{"compound": "HfCl4", "space_group": "P2/c", "method": "DFT (LDA)", "remark": "doubtful", "hole mass (harmonic mean over directions) [m_e]": 1.272}
{"compound": "HfSnO4", "space_group": "Cmmm", "system": "-0.5% uniaxial strain along [010]", "method": "DFT-PBE", "energy relative to the unstrained cell [meV/atom]": 0.432, "uniaxial stress, positive in tension [GPa]": -1.893}
{"compound": "NbS2", "system": "two-dimensional (2D) nanosheet, using the MoS2 cell parameters", "method": "PET-OMat-S (machine-learned potential)", "highest zone-centre vibration of the computed cell [cm⁻¹]": 402.7}
{"compound": "SnF2", "space_group": "P41212", "system": "biaxially strained by +2% in the (110) plane", "method": "DFT-PBE", "remark": "without LO-TO splitting", "highest zone-center phonon frequency [cm⁻¹]": 420}
{"compound": "face-centered cubic Co", "method": "RPBE", "net magnetic moment [μB per atom]": 1.7, "expt.": "saturation moment per atom 1.74 μB (fcc, saturation magnetization)"}
{"compound": "TiSi3O8", "space_group": "Cmmm", "method": "DFT-r2SCAN", "remark": "doubtful: it includes the strain energy of another functional's geometry", "formation energy [eV per atom]": -3.0}
{"compound": "PbO", "system": "sheet, +6% uniaxial strain in its plane, at right angles to a shortest lattice vector", "method": "DFT-r2SCAN", "ionization potential [eV]": 4.8}
{"compound": "ZrOS", "space_group": "P-4m2", "system": "pressure: 5 GPa", "method": "DFT (LDA)", "theoretical band gap [eV]": 1.3}
{"compound": "MnVO2F4", "space_group": "P31", "method": "PBE+U", "lattice constant a [Å]": 5.223, "lattice constant c [Å]": 13.34}
{"compound": "Mn3PF12", "space_group": "Im-3m", "method": "PBE+U", "largest spin moment on one atom [μB]": 4.460}
{"compound": "khatyrkite (Al2Cu)", "system": "biaxially strained by +1% in the (001) plane", "method": "DFT-PBEsol", "lattice constant a [Å]": 6.065, "lattice constant c [Å]": 4.806, "density [g/cm³]": 4.415, "mean distance to the nearest neighbour [Å]": 2.521, "shortest distance from Al to its first shell of neighbours [Å]": 2.580, "longest distance from Al to its first shell of neighbours [Å]": 3.229, "expt.": "unstrained Al2Cu (θ, tetragonal, I4/mcm): density 4.34 g/cm³; unstrained Al2Cu (Al2Cu type (tI12), I4/mcm): a = 6.063, c = 4.872 Å"}
{"compound": "AlB6N7", "space_group": "Fmm2", "system": "at 2 GPa", "method": "PET-MAD-S 1.6+D3(BJ) (machine-learned potential)", "volume [Å³ per atom]": 9}
{"compound": "wurtzite GaN", "method": "PET-MAD-S 1.6+D3(BJ) (machine-learned potential)", "shear modulus (Hill average) [GPa]": 110.5, "Young's modulus (Hill average) [GPa]": 278.4, "elastic constant C11 [GPa]": 355.0, "elastic constant C12 [GPa]": 130.8, "elastic constant C13 [GPa]": 94.24, "elastic constant C33 [GPa]": 388.1, "expt.": "shear modulus 120 GPa (isotropic average), Young's modulus 290 GPa, C11 390 GPa (single crystal, 300 K), C12 145 GPa (298 K), C13 106 GPa (wurtzite), C33 398 GPa (single crystal, 300 K)"}
{"compound": "RuMoN2", "space_group": "R-3m", "method": "optB88-vdW", "formation energy [eV per atom]": -0.1}
{"compound": "CsCrCl3", "space_group": "P63/mmc", "system": "on the lattice of CsCuCl3", "method": "DFT-HSE06", "largest spin moment on one atom [μB]": 3.781, "expt.": "unstrained CsCrCl3 (phase not stated): ordered moment 3.2 μB (for Cr, neutron diffraction)"}
{"compound": "BiCl3", "system": "two-dimensional (2D) nanosheet", "method": "DFT-PBE", "mean distance to the nearest neighbour [Å]": 2.751, "height between the outermost atoms [Å]": 3.136, "lattice constant a [Å]": 7.106, "mean distance from the Cl site to its 2 nearest neighbours [Å]": 2.751}